DFT results

Crystal; Symmetry; System; Functional; Remark; Result; experiment
orthorhombic PtCuRuTa; Pmmm; -; DFT-HSE06; doubtful: it includes the strain energy of another functional's geometry; E_f -0.48 eV per atom; -
monoclinic C₅FeO₅; C2/c; pressure: 3 GPa; r2SCAN+rVV10; -; computed min. direct gap 3.739 eV; -
rhombohedral Hg₂Cd₂SeTe₃; R3̄m; -; BEEF-vdW; -; computed E_g 0.00 eV; -
tetragonal MnLaSb₂; P4/nmm; -; EV93; -; "DOS within ~0.2 eV of E_F 0.811 states/eV per atom; highest spin moment of any atom 3.729 μ_B"; -
β-manganese(II) pyrovanadate; -; -; r2SCAN+SOC; -; "highest spin moment of any atom 4.479 μ_B; maximum on-site orbital magnetic moment (absolute value) 0.002 μ_B"; Mn2V2O7 (alpha, triclinic, P-1): ordered moment 5.19 μB (single crystal, for Mn, 4 K, single-crystal neutron diffraction refinement)
orthorhombic Al₂In₂B₃N₇; Imm2; -; SevenNet-0 (machine-learned potential); -; lowest ω_opt(Γ) (< 0 if imaginary) 67.65 cm-1; -
tetragonal MoTiN; I4₁md; uniaxially strained by +2% along [110], zero transverse strain; LAK; -; DOS within ~0.2 eV of E_F 0.738 states/eV per atom; -
Cd6SnS3Se4; Cm; -; r2SCAN-L; -; computed E_g 0.00 eV; -
orthorhombic diindium selenide; Fmm2; -; DFT-PBEsol; -; "DOS within ~0.2 eV of E_F 0.337 states/eV per atom; average Fermi velocity 6.933 10⁵ m/s"; -
rhombohedral barium titanium oxide; R3m; -; DFT-r2SCAN; -; "a 5.677 Å; c 6.980 Å; mass per unit volume 5.962 g/cm3; average nearest-neighbor distance 2.068 Å"; "a = 5.654, c = 6.954 Å (diffraction); BaTiO3 (P4mm): density 6.017 g/cm³ (theoretical (fully dense) density)"
rhombohedral Ta₃ZrO₆; R3̄; -; DFT (LDA); -; computed E_g 0.95 eV; -
monoclinic C₁₆H₆S₆; C2/c; -; DD-r2SCANH; -; computed min. direct gap 2.944 eV; -
Ba2ZnAl; Imm2; -; DFT-PBEsol; without LO-TO splitting; maximum zone-center phonon frequency (no LO-TO splitting) 229 cm-1; -
tetragonal Pt₄Pd₄Mg; I4/mmm; -; EAM (force field); without LO-TO splitting; maximum zone-center phonon frequency (no LO-TO splitting) 373 cm-1; -
MnTiF6; P-1; -; DFT-PBEsol; -; θ_D from elastic constants 329.1 K; -
monoclinic Au₃Pd₅Co₂Fe₂; Cm; -; EAM (force field); -; volume per atom 14.2 Å^3/atom; -
monoclinic NiTa₂As; P2₁/m; -; DFT-r2SCAN; -; volume per atom 15.2 Å^3/atom; -
Co2TaAl; P4/mmm; on the lattice of Ti2TaAl; DFT-PBEsol; -; computed E_g 0.00 eV; -
rhombohedral HgB₂GeO₆; R3̄; -; DFT-r2SCAN; -; hole effective mass (harmonic mean over directions) 1.705 m_0; -
cubic chromic chloride; Pm3̄m; -; WC; not the ground state; computed E_g 0.00 eV; CrCl3 (phase not stated): band gap 3.0 eV (bulk)
cubic CuMo₃; Pm3̄n; -; PET-OMat-S (machine-learned potential); -; E_f 0.19 eV per atom; -
RbRhSe2; R-3m; -; DFT-r2SCAN; -; θ_D from elastic constants 264.4 K; -
cubic perovskite lanthanum aluminum oxide; -; -; r2SCANh; -; "energy at which optical absorption first reaches 10 per micrometre 5.939 eV; spectral reflectance at 589 nm 11.96 %; refractive index at 589 nm 2.058; extinction coefficient at 589 nm 0.000; refractive index at 193 nm 2.891; extinction coefficient at 193 nm 0.496"; LaAlO3 (phase not stated): refractive index 4.98 (at 299792 nm, at 1 THz)
Y2ScInN4; Pmm2; -; PET-OMat-S (machine-learned potential); -; volume per atom 13.5 Å^3/atom; -
trigonal Al₂CrZr₃C₂; P3m1; -; BEEF-vdW; -; "DOS within ~0.2 eV of E_F 0.451 states/eV per atom; electron spin polarization in an energy window around E_F 18.95 %; highest spin moment of any atom 1.652 μ_B"; -
tetragonal AuLiRb₂H₆; I4/mmm; uniaxial strain ε = -0.5% along [100]; DFT-PBEsol; doubtful; hole effective mass (harmonic mean over directions) 0.765 m_0; -
tetragonal SnHgCuAgTe₄; I4̄; -; DFT-r2SCAN; -; "a 6.403 Å; c 12.50 Å; mass per unit volume 6.487 g/cm3; average nearest-neighbor distance 2.662 Å"; -
triclinic C₄H₆N₄O₃Te₂; P1̄; -; HSE06+D3(BJ); -; E_f -0.07 eV per atom; -
Li3N; P6/mmm; +2% biaxial strain in the (0001) plane, other dimensions held; AM05; doubtful; "⟨ε_∞⟩ 5.965; long-wavelength index of refraction (isotropic average) 2.442"; unstrained Li3N (P6/mmm): refractive index 2.12 (at 589 nm, only one index listed)
tetragonal Sn₂Hg₃Se₅; I4/mmm; -; PET-OMat-S (machine-learned potential); without LO-TO splitting; maximum zone-center phonon frequency (no LO-TO splitting) 130 cm-1; -
orthorhombic Co₄Y₃As₄; Immm; -; DFT-PBEsol; -; volume per atom 16.3 Å^3/atom; -
C18H10Cl2N2O4; P21/c; at 3 GPa; r2SCAN+rVV10; -; volume per atom 8.8 Å^3/atom; C18H10Cl2N2O4 (P21/c) at ambient pressure: volume 10.73 Å³/atom (300 K, diffraction)